DFT results

GaAl₂P₃ (space group Imm2) | HSE06@PBE | computed smallest direct gap: 2.633 eV
2H-WSSe (space group P63mc) | DFT (LDA) | hole effective mass (harmonic mean over directions): 0.713 m_e
AuGaSe₂ (space group P3m1), at 2 GPa | PET-OMat-S (machine-learned potential) | cell volume per atom: 25.5 Å^3/atom
rock-salt TiN (space group Fm-3m) | PET-MAD-S 1.6 (machine-learned potential) | longitudinal sound speed in the polycrystalline material: 9.215 km s⁻¹ | transverse wave speed cT in a polycrystalline solid: 5.343 km s⁻¹ | Debye characteristic temperature from elastic data: 832.4 K [experiment: longitudinal speed of sound = 9.4 km/s (Brillouin scattering), transverse speed of sound = 5.72 km/s (Brillouin scattering), Debye temperature = 650 K]
Li2TaNbO6 (space group C2), -0.5% biaxial strain in the (100) plane | DFT-PBEsol | strain energy per atom: 0.437 meV/atom | average in-plane stress (tensile positive): -0.689 GPa
InGaAlP₃ (space group Cm), +0.75% biaxial strain in the (100) plane | GFN1-xTB (tight binding) | strain energy per atom: 1.069 meV/atom | average in-plane stress (tensile positive): 0.997 GPa
fluorite-type platinum dialuminide (space group Fm3̄m), +2% biaxial strain in the (001) plane | MS2 | computed band gap Eg: 0.00 eV [experiment: unstrained PtAl2 (Fm-3m): band gap = 0 eV (a metal, no gap)]
LaYTe6 (space group Amm2), -1% biaxial strain in the (001) plane | PBE+D3(BJ) | maximum first-shell bond length around tellurium: 3.374 Å | (001) out-of-plane strain: 0.543 %
ZrVSi2 (space group Pmc21) | PET-OMAD-S (machine-learned potential) (remark: without LO-TO splitting) | highest optical phonon frequency at Γ: 465 cm^-1
InAl₂AsSb₂ (space group Cm), on the lattice of GaAl2AsSb2 | HSE06@PBE | computed smallest direct gap: 1.359 eV
GST225 (Ge₂Sb₂Te₅) (space group Cm), +3% uniaxial strain along [001], other dimensions held | DFT-PBE | strain energy per atom: 4.418 meV/atom | uniaxial stress (+ tensile, − compressive): 1.351 GPa
BaAl₂HfO₆ (space group P4/mmm) | optB88-vdW | hole effective mass (harmonic mean over directions): 2.045 m_e
Mg₅Zn₂O₇ (space group C2/m), +1.5% biaxial strain in the (100) plane | rigid-ion Morse (force field) | cell volume per atom: 9.6 Å^3/atom
VFeCoGe (space group F-43m) | DFT-PBE | near-Fermi-level density of states (DOS, window half-width ≈ 0.2 eV): 0.501 states/eV per atom | Fermi velocity averaged over the Fermi surface: 1.934 10⁵ m/s | DOS spin polarization near EF: 83.23 % | largest local magnetic moment (spin contribution): 1.079 Bohr magnetons
MnFeCo₃Ni₃ (space group P4mm) | DFT-PBE | lattice constant a: 3.554 Å | cell length c: 7.136 Å | crystallographic density Dx: 8.541 g/cm^3 | ⟨dNN⟩: 2.500 Å
AuSbZr2O6 (space group P4/mmm) | HSE03 (remark: doubtful: the step to a band edge, which was taken from another method's bands, may not hold here) | computed smallest direct gap: 1.173 eV
WVS₂Se₂, free-standing 2D crystal, on the lattice of WMoS2Se2 | DFT-PBE | near-Fermi-level density of states (DOS, window half-width ≈ 0.2 eV): 0.342 states/eV per atom | DOS spin polarization near EF: 6.23 % | largest local magnetic moment (spin contribution): 0.475 Bohr magnetons
Cd₄SiS₆ (space group Cc) | DFT-PBE | E_f: -0.69 eV atom⁻¹
C40 tungsten silicide, -1.2% biaxial strain in the (0001) plane | DFT-PBE | (0001) out-of-plane strain: 0.875 %
Sn₂Si₂CGe₃ (space group Amm2), +1% uniaxial strain along [010] | DFT (LDA) | cell volume per atom: 20.5 Å^3/atom
CsPbI₂Br perovskite (space group P4/mmm) | MACE-MPA-0 (machine-learned potential) | cell volume per atom: 49.6 Å^3/atom [experiment: CsPbI2Br (P21/m): volume = 48.16 Å³/atom (295 K, diffraction)]
K₂ZrWO₆ (space group P4/mmm), -0.8% biaxial strain in the (100) plane | DFT-PBEsol | cell length c: 8.086 Å | crystallographic density Dx: 5.738 g/cm^3 | ⟨dNN⟩: 2.118 Å | shortest O nearest-neighbour distance: 1.861 Å | maximum first-shell bond length around oxygen: 2.016 Å | (100) out-of-plane strain: 0.271 %
InGa2N3 (space group P3m1), +1.2% uniaxial strain along [1-100] | GFN1-xTB (tight binding) | cell volume per atom: 14.3 Å^3/atom
In₅GaAs₅Sb (space group P3m1) | PET-MAD-S 1.6 (machine-learned potential) | wavenumber of the lowest-lying optical phonon at the Brillouin zone centre (negative if imaginary): 27.41 cm^-1